Simulation summary

crystal	symmetry	functional	atomic volume [Å3/atom]	expt.
ZrNb₂ON₄	Cmc2₁	SCAN	13.3	-
Pt₃AuInBi₂Te	P3m1	GGA-PBEsol	22.2	-
magnesium germanium diphosphide (MgGeP₂)	I-42d	r2SCAN+rVV10	21.9	-
CuMgAuGeTe₄	I-4	HSE06+D3	28.2	-
ZnIn₄Bi₂	I4/mmm	r²SCAN	28.0	-
Fe₃Ga₂Te₃	P-3m1	r²SCAN	23.4	-
Ti₄TaN₃	Cmcm	r²SCAN	11.6	-
Cu2ZnAl	P4/mmm	r²SCAN	12.6	-
beryllium diphosphide (BeP₂)	I4₁/amd	r²SCAN	15.7	-
Sb₂TeSe₂	R3m	r²SCAN	30.2	volume 28.79 Å³/atom (diffraction)
CrIr2V3O12	Imm2	r2SCAN+U	12.1	-
Sc₄Ti₃O₁₂	R3m	r²SCAN	12.0	-
HfV(BO₃)₂	R-3	r2SCAN+U	10.1	-
Nb₃Tc₄Al₂	I4/mmm	r²SCAN	15.4	-
BaMoF₈	P422	r2SCAN+rVV10	13.6	-
HgZn₂Se₃	Imm2	r2SCAN+rVV10	24.4	-
Sr₂Ca₂Dy₂NiAl₂O₁₁	C2/m	r²SCAN	12.4	-
Hf₂IrCuSn₂	P-4m2	r²SCAN	20.4	-
rock-salt silver(I) iodide	-	optB86b-vdW	28.0	AgI (P6mm): volume 34.45 Å³/atom (diffraction)
MoFeGe	F-43m	rev-vdW-DF2	14.6	-
FePtAl2	P4/mmm	r²SCAN	13.5	-
VCr2Si6	I4/mmm	r²SCAN	11.9	-
Hf₃ON₃	Pm-3m	r²SCAN	12.3	-
NaCuF₂	R-3m	r2SCAN+U	13.9	-